First-principles data

Q: What does HSEsol give for Cr<sub>2</sub>GeO<sub>4</sub>F<sub>2</sub> (Pnma) (remark: not the ground state)?
A: The computed band gap is 4.22 eV.

Q: What does LDA give for Sn<sub>3</sub>ZnO<sub>4</sub> (P4mm)?
A: The computed band gap is 0.34 eV.

Experimentally, CdMnTe2 (alloy, F-43m) has a band gap of 2.1 eV (293 K, optical absorption edge).
Task: estimate the r²SCAN result for CdMnTe<sub>2</sub> (Cm).
Answer: computed band gap 1.72 eV

Q: What does PBE give for Cs<sub>2</sub>HfS<sub>3</sub> (P2<sub>1</sub>/m) (-1.5% uniaxial strain along [001])?
A: The computed band gap is 1.55 eV.

Task: estimate the GLLB-SC result for W<sub>2</sub>Mo<sub>2</sub>Se<sub>3</sub>Te<sub>5</sub> (P3m1) (-1% uniaxial strain along [0001]).
Answer: computed band gap 0.51 eV

Q: What does PBE give for Li3CuB4C4 (P2/m)?
A: The computed band gap is 0.30 eV.

Q: What does PBE0@PBE give for GaIn<sub>2</sub>BN<sub>4</sub> (P3m1)?
A: The computed band gap is 2.14 eV.

Q: What does mBJ give for SnCdO2 (P4mm)?
A: The computed band gap is 1.26 eV.

Task: estimate the SCAN result for ZrCu2Al (Fm-3m) (on the lattice of ZrCu2Cd).
Answer: computed band gap 0.00 eV

Task: estimate the optB88-vdW result for cubic PbTiO3 (Pm-3m).
Answer: computed band gap 1.69 eV

Q: What does PBEsol give for Hg<sub>3</sub>SeTe<sub>2</sub> (P3m1) (-1.2% uniaxial strain along [0001])?
A: The computed band gap is 0.00 eV.

Task: estimate the PBEsol result for Ni<sub>2</sub>GaSb (Pmn2<sub>1</sub>) (+2.4% uniaxial strain along [001], other dimensions held).
Answer: computed band gap 0.00 eV

Experimentally, NbCo2 (Fd-3m) has a band gap of 0 eV (MgCu2 type, a metal, no gap).
Q: What does PBEsol give for cubic Laves phase NbCo<sub>2</sub>?
A: The computed band gap is 0.00 eV.

Q: What does PBE give for ZrTaSiGe (Pmm2) (+1% biaxial strain in the (010) plane, other dimensions held)?
A: The computed band gap is 0.00 eV.

Task: estimate the HSE06@PBE result for In<sub>2</sub>SiO<sub>5</sub> (Pnma).
Answer: computed band gap 3.78 eV

Task: estimate the HSE06@PBE result for CdInS<sub>2</sub>Br (C2/m) (on the lattice of CdBiS2Br).
Answer: computed band gap 1.59 eV